Computed values

PBEsol+DMFT run on FeRe (space group C2/m, no. 12), lattice fixed to that of MnFe finished: calculated bandgap energy = 0.00 eV
optB86b-vdW run on BaBiCdF (space group P4/nmm, no. 129) (remark: doubtful: the gap is so narrow that the bands may be crossed or inverted) finished: calculated bandgap energy = 0.13 eV
vdW-DF3-opt1 run on Si5Sn3 (space group Pmm2, no. 25), lattice fixed to that of Ge3Si5 finished: calculated bandgap energy = 0.00 eV
PBEsol run on Pt4S (space group P-42_1c, no. 114), at 10 gigapascals finished: calculated bandgap energy = 0.00 eV
MS0 run on Co2Pt3 (space group C2/m, no. 12) finished: calculated bandgap energy = 0.00 eV
LDA run on Mn3Se4 (space group Fd-3m, no. 227), lattice fixed to that of Ni3Se4 finished: calculated bandgap energy = 0.00 eV
LDA (VWN) run on Fe3IrN (space group Pm-3m, no. 221) finished: calculated bandgap energy = 0.00 eV
HSE06 run on BCuTa (space group Cmcm, no. 63), at 8 gigapascals finished: calculated bandgap energy = 0.00 eV
PBEsol run on vacancy-ordered double perovskite Br6Rb2Te finished: calculated bandgap energy = 1.81 eV [measured: optical gap = 2.07 eV (powder, UV-visible absorption edge)]
HLE17 run on BaIn2O6Sn (space group R-3, no. 148) finished: calculated bandgap energy = 3.32 eV
r2SCANh run on C3Sc4 (space group I-43d, no. 220), (110)-plane biaxial strain: -2.4%, cell clamped out of plane finished: calculated bandgap energy = 0.87 eV
LDA run on Bi2KO6Sc (space group R3, no. 146) finished: calculated bandgap energy = 0.49 eV